hexagonal LiO in P63/mmc, at 4.5 GPa by HSEsol → theoretical bandgap 4.44 eV; vs experiment: LiO (P63/mmc) at ambient pressure: optical gap 3.0 eV (powder, 295 K, UV/Vis diffuse reflectance)
rhombohedral barium titanate by PBEsol → lattice constant a 5.635 angstrom, c 6.923 angstrom, density 6.102 g/cm^3, average distance from each atom to its closest neighbor 2.064 angstrom, minimum distance from Ti to its nearest neighbors 1.889 angstrom; vs experiment: a = 5.657, c = 6.957 Å (diffraction); BaTiO3 (perovskite, P4mm): density 6.02 g/cm³
Cu2ScGaO4 in R-3m, 1 + 1 superlattice by PBEsol → conduction-band effective mass 0.48 m0
rock-salt titanium carbide, -0.5% uniaxial strain along [111] by MEAM (force field) → E_strain 0.279 meV per atom, uniaxial stress (tension positive) -1.654 GPa
CaZn2P2 in P-3m1 by PBEsol → volume 18.5 Å^3/atom; vs experiment: volume 19.31 Å³/atom (diffraction)
CsCl-type PdCa by SCAN → density of states within about 0.2 eV of the Fermi energy 0.358 states/eV per atom
rubidium hexafluorosilicate in Fm-3m by r2SCAN+rVV10 → theoretical minimum direct band gap 8.197 eV
InAl2P2N in P3m1 by PET-OMAD-S (machine-learned potential) (remark: without LO-TO splitting) → highest Γ-point phonon frequency 675 cm⁻¹
TaMo3N4 in P-6m2 by r2SCAN+SOC → E_f -0.69 eV per atom
HfSiC2 in R3m, +1.2% biaxial strain in the (0001) plane by r2SCAN → lattice constant a 3.339 angstrom, c 16.57 angstrom, density 7.180 g/cm^3, average distance from each atom to its closest neighbor 1.972 angstrom, minimum distance from Hf to its nearest neighbors 2.106 angstrom, maximum distance from Hf to its first-shell neighbors 2.207 angstrom
calcium fluoride in Fm-3m, -0.5% biaxial strain in the (001) plane by TPSS (remark: doubtful) → hole effective mass (harmonic mean over directions) 1.939 m0
HfMo2 in Fd-3m by PET-OMAD-S (machine-learned potential) → isotropic shear modulus μ (Hill approximation) 47.05 GPa, VRH Young's modulus 130.0 GPa, C11 238.7 GPa, C12 154.9 GPa, C44 50.80 GPa, isotropic Poisson ratio (VRH) 0.382
Sc2AlN3 in I4/mmm, +3% uniaxial strain along [001] by TASK → conduction-band effective mass 0.27 m0
TiSiN in I41md by PBEsol → lowest q = 0 optical phonon frequency ν_opt (minus sign if imaginary) -135.9 cm⁻¹
alpha-gallium, at 20 GPa by r2SCAN → volume 15.8 Å^3/atom; vs experiment: Ga (Cmce) at ambient pressure: volume 19.47 Å³/atom (diffraction)
cooperite (platinum(II) sulfide), -1.5% uniaxial strain along [001] by GFN1-xTB (tight binding) (remark: doubtful: it relaxed to a cell whose proportions differ from the given one's by over 8%) → volume 18.7 Å^3/atom; vs experiment: unstrained PtS (P42/mmc): volume 18.36 Å³/atom (diffraction)
KSnSb in P63mc by PET-OMAD-S+D3(BJ) (machine-learned potential) → volume 33.4 Å^3/atom; vs experiment: volume 35.89 Å³/atom (diffraction)
wurtzite aluminum nitride in P63mc, +1.5% uniaxial strain along [11-20], other dimensions held by PBEsol → theoretical bandgap 3.91 eV; vs experiment: unstrained AlN (P63mc): band gap 6.02 eV
Ti2VC2N in I4mm by PBEsol → density of states within about 0.2 eV of the Fermi energy 0.423 states/eV per atom, isotropic shear modulus μ (Hill approximation) 211.6 GPa, VRH Young's modulus 512.7 GPa, C11 579.7 GPa, C12 189.6 GPa, C13 137.6 GPa
zinc-blende ZnSe in F-43m by PBE0@PBE → theoretical minimum direct band gap 3.071 eV; vs experiment: band gap 2.7 eV (p-type)
copper in Fm-3m, at 4 GPa by r2SCAN → density of states within about 0.2 eV of the Fermi energy 0.281 states/eV per atom, average band velocity magnitude at EF 11.48 10⁵ m/s, direction-averaged Drude plasma frequency 9.360 eV, directionally averaged resistivity–mean free path product 6.477 10⁻¹⁶ Ω m²; vs experiment: Cu (Fm-3m) at ambient pressure: plasma energy 8.88 eV (Drude fit to measured dielectric function)
beta-lithium nitride by PBE → theoretical minimum direct band gap 2.233 eV
β-Sn in I41/amd by PBE → resistivity–mean free path product in the basal plane 8.224 10⁻¹⁶ Ω m², ρλ product along [001] 9.709 10⁻¹⁶ Ω m²
AgTi3 in I4/mmm by AM05 → density of states within about 0.2 eV of the Fermi energy 1.467 states/eV per atom, average band velocity magnitude at EF 1.999 10⁵ m/s